{"compound": "Cu₂Ag", "space_group": "P6₃/mmc, #194", "method": "vdW-DF2", "theoretical band gap [eV]": 0.00}
{"compound": "Y₃Si₅N₉O", "space_group": "Pbcm, #57", "measured": "volume = 11.82 Å³/atom (150 K, diffraction)", "method": "GGA-PBEsol", "cell volume per atom [Å³/atom]": 11.8}
{"compound": "δ2-MoN", "system": "pressure: 1.5 GPa", "method": "SCAN", "density of states N(E) averaged over approximately E_F ± 0.2 eV [states/eV per atom]": 0.456, "mean magnitude of the group velocity on the Fermi surface [10⁵ m/s]": 7.159}
{"compound": "Lu6As2Sb3Bi", "space_group": "C2/m", "method": "MACE-MPA-0 (machine-learned potential)", "remark": "without LO-TO splitting", "maximum zone-center phonon frequency (no LO-TO splitting) [cm⁻¹]": 166}
{"compound": "Cr2MoVN4", "space_group": "P-6m2", "system": "-2.25% biaxial strain in the (0001) plane", "method": "HSE", "cell volume per atom [Å³/atom]": 8.2}
{"compound": "Pd₈AuGe₂", "space_group": "C2/m, #12", "system": "(001) biaxial strain, ε = +3%", "method": "r²SCAN", "cell volume per atom [Å³/atom]": 15.8}
{"compound": "1T-VS₂", "system": "pressure: 4.5 GPa", "method": "r²SCAN+D3(BJ)", "volume change [%]": -7.455}
{"compound": "CoPt₂Cu₃", "space_group": "Pmmm, #47", "method": "PBEsol+DMFT", "maximum dynamically screened moment of a d shell in the paramagnetic state [Bohr magnetons]": 1.380, "maximum short-time (τ = 0) d-shell moment [Bohr magnetons]": 1.808, "quasiparticle mass renormalization": 2.457}